| compound | space group | case | theory | remark | highest-frequency Γ mode without LO–TO splitting [cm^-1] | measured |
|---|---|---|---|---|---|---|
| orthorhombic BiF3 (bismuth trifluoride) | Cmcm | - | HSE06+D3 | without LO-TO splitting | 427 | - |
| trigonal Ga2AlN2As | P3m1 | at 6 GPa | PBEsol | without LO-TO splitting | 705 | - |
| monoclinic RbKZnSn | P21/m | +2.4% biaxial strain in the (001) plane | PBEsol | without LO-TO splitting | 233 | - |
| rhombohedral Hf2NiSn3 | R-3m | on the lattice of Hf2NiAl3 | r2SCAN | without LO-TO splitting | 401 | - |
| monoclinic Mg2SnGeO6 | C2/m | - | SevenNet-l3i5 (machine-learned potential) | without LO-TO splitting | 655 | - |
| trigonal MgHgZn2Te4 | P3m1 | - | HSE06 | without LO-TO splitting | 271 | - |
| ScPdP | P-62m | - | PBEsol | without LO-TO splitting | 340 | - |
| trigonal ZrPb2S5Se | P3m1 | on the lattice of ZrSn2S5Se | rVV10 | without LO-TO splitting | 306 | - |
| rhombohedral K2LaTlI6 | R3 | - | r2SCAN | without LO-TO splitting | 127 | - |
| tetragonal CsZnTlF4 | I4mm | +3% uniaxial strain along [001], other dimensions held | PBEsol | without LO-TO splitting | 383 | - |
| tetragonal Ga4NP2As | I-42m | +3.6% shear strain between [110] and [001] | r2SCAN | without LO-TO splitting | 551 | - |
| tetragonal ordered ZnSe0.8Te0.2 | I-4m2 | -2% biaxial strain in the (100) plane | HSE06 | without LO-TO splitting | 240 | - |
| cubic Y6AlSnC2 | Fm-3m | - | HSE06 | without LO-TO splitting | 499 | - |
| BaMgPd2 | R-3m | - | HSE06 | without LO-TO splitting | 260 | - |
| tetragonal Ta3HfW2 | P4/mmm | - | r2SCAN | without LO-TO splitting | 181 | - |
| orthorhombic NaTl3Br4 | Cmmm | +3% uniaxial strain along [010] | PBEsol | without LO-TO splitting | 118 | - |
| Hf2ZrTi3N6 | C2/m | at 9 GPa | PBEsol | without LO-TO splitting | 587 | - |
| orthorhombic Ti2Rh2Co3Ni | Fmmm | -1.2% uniaxial strain along [001] | PBEsol | without LO-TO splitting | 296 | - |
| cubic Mg3NSb | Pm-3m | at 15 GPa | PBEsol | without LO-TO splitting | 591 | - |
| hexagonal Mg3BN3 (magnesium boron nitride) | P63/mmc | -0.75% biaxial strain in the (0001) plane | PET-MAD-S 1.6 (machine-learned potential) | without LO-TO splitting | 1797 | - |
| hexagonal Nb4InC2Se | P-6m2 | - | SevenNet-l3i5 (machine-learned potential) | without LO-TO splitting | 537 | - |
| monoclinic NS (sulfur mononitride) | P21/c | at 3 GPa | r2SCAN+D3(BJ) | without LO-TO splitting | 969 | - |
| monoclinic CoPS4 | C2/m | - | rVV10 | without LO-TO splitting | 450 | - |
| orthorhombic In2B3As2Sb3 | Imm2 | - | r2SCAN | without LO-TO splitting | 559 | - |
| YNi3Al2 | Cmmm | - | PBEsol | without LO-TO splitting | 463 | - |
| trigonal NiGa2O4 (nickel gallate) | P-3m1 | - | r2SCAN+rVV10 | without LO-TO splitting | 789 | - |
| orthorhombic Pb2SiS4 (lead thiosilicate) | Ama2 | - | PBEsol | without LO-TO splitting | 504 | - |
| rhombohedral KAg2InCl6 | R-3 | - | PBEsol | without LO-TO splitting | 258 | - |
| tetragonal B2AsN | P-4m2 | +1.5% biaxial strain in the (001) plane, other dimensions held | LDA | without LO-TO splitting | 831 | - |
| trigonal WTiSi3C5 | P3m1 | - | HSE06 | doubtful: the cell's symmetry or starting geometry may have kept it from a lower structure; without LO-TO splitting | 839 | - |
| monoclinic WAlO4 | C2/m | +1% biaxial strain in the (010) plane | HSE06 | without LO-TO splitting | 886 | - |
| monoclinic gallium(III) sulfide | Cc | +2.4% biaxial strain in the (001) plane, other dimensions held | r2SCAN | without LO-TO splitting | 400 | unstrained Ga2S3 (Cc): highest zone-centre phonon 411 cm⁻¹ (powder, infrared spectroscopy) |